DFT results

| compound | symmetry | system | theory | remark | result | observed |
|---|---|---|---|---|---|---|
| sulvanite Cu3VS4 | - | - | B3LYP | the highest of several | LO(Γ) frequency 458 cm-1 | - |
| Cr2(SO4)3 | R-3 | - | r²SCAN | - | mean atomic volume 12.4 Å³/atom | volume 12.30 Å³/atom (diffraction) |
| V2AlC MAX phase | P63/mmc | - | vdW-DF2 | - | elastic stiffness constant C33 290 GPa; elastic stiffness constant C44 132 GPa; elastic stiffness constant C66 112 GPa | - |
| rock-salt strontium telluride | Fm-3m | - | optB88-vdW | - | mean atomic volume 37.2 Å³/atom | - |
| tetragonal lanthanum copper oxytelluride (LaCuOTe) | P4/nmm | on the r2SCAN structure | PBE0 | - | calculated Eg 2.87 eV | band gap 2.4 eV (indirect) |
| orthorhombic CeNiC2 | Amm2 | - | GGA-PBEsol | - | net magnetic moment μ 0.00 μB per atom | - |
| D022 VPt3 | I4/mmm | - | rVV10 | - | V spin moment 0.84 Bohr magnetons; Pt spin moment 0.05 Bohr magnetons | VPt3 (phase not stated): ordered moment 1 μB (for V, 1.7 K, atomically ordered) |
| full-Heusler Ru2VGe | - | - | HSEsol | - | cell parameter a 5.925 Å | - |
| double perovskite Ca2AlNbO6 | - | - | GGA-PBEsol | - | calculated Eg 3.64 eV | - |
| α-magnesium bismuthide | P-3m1 | - | vdW-DF2 | - | ΔEf -0.25 eV/atom | formation enthalpy -132 kJ/mol (298 K, Knudsen effusion mass spectrometry) |
| Mg2GeSe4 | Pnma | - | GGA-PBE | - | cell parameter a 13.623 Å; b-axis length 7.941 Å; c lattice constant 6.386 Å | - |
| orthorhombic magnesium tetraboride (MgB4) | Pnma | - | BEEF-vdW | - | mean atomic volume 9.0 Å³/atom | volume 9.04 Å³/atom (diffraction) |
| antifluorite Li2Se | Fm-3m | - | GGA-PBEsol | - | mean atomic volume 17.5 Å³/atom | volume 18.05 Å³/atom (diffraction) |
| cotunnite-type barium bromide | - | - | revTPSS | - | ΔEf -2.35 eV/atom | formation enthalpy -757.2 kJ/mol (quoted from a thermochemical compilation) |
| Ruddlesden-Popper Sr2TiO4 | I4/mmm | - | r2SCAN0 | the highest of several in any direction | LO(Γ) frequency 751 cm-1 | - |
| hexagonal Mn3Sn | P6_3/mmc | - | vdW-DF-cx | - | bulk modulus K 131 GPa | bulk modulus 64.5 GPa (hexagonal kagome, antiferromagnetic, single crystal, 300 K, resonant ultrasound spectroscopy) |
| B2 ScIr | - | - | GGA-PBE | - | net magnetic moment μ 0.00 μB per atom | - |
| kesterite copper zinc germanium sulfide | - | - | revPBE | - | calculated Eg (direct) 0.44 eV | band gap 2.25 eV (single crystal, spectroscopic ellipsometry at room temperature) |
| tetragonal PdPb2 | I4/mcm | - | r2SCAN+rVV10 | - | crystal cohesive energy 3.78 eV/atom | - |
| PbTaSe2 | P-6m2 | - | HSEsol | - | mean atomic volume 23.5 Å³/atom | volume 23.96 Å³/atom (diffraction) |
| columbite-(Mn) (manganese niobate) | - | - | PBE0 | - | calculated Eg 4.61 eV | - |
| D88 Zr5Si3 | - | - | vdW-DF3-opt2 | - | mean atomic volume 19.0 Å³/atom | volume 18.71 Å³/atom (diffraction) |
| FeSi-type cobalt monosilicide | - | - | B3LYP | - | elastic stiffness constant C33 321 GPa; elastic stiffness constant C44 121 GPa; elastic stiffness constant C66 121 GPa | C44 115.9 GPa (single crystal, 300 K) |
| hexagonal rhenium diboride | - | - | revTPSS | - | mean atomic volume 9.0 Å³/atom | volume 9.08 Å³/atom (diffraction) |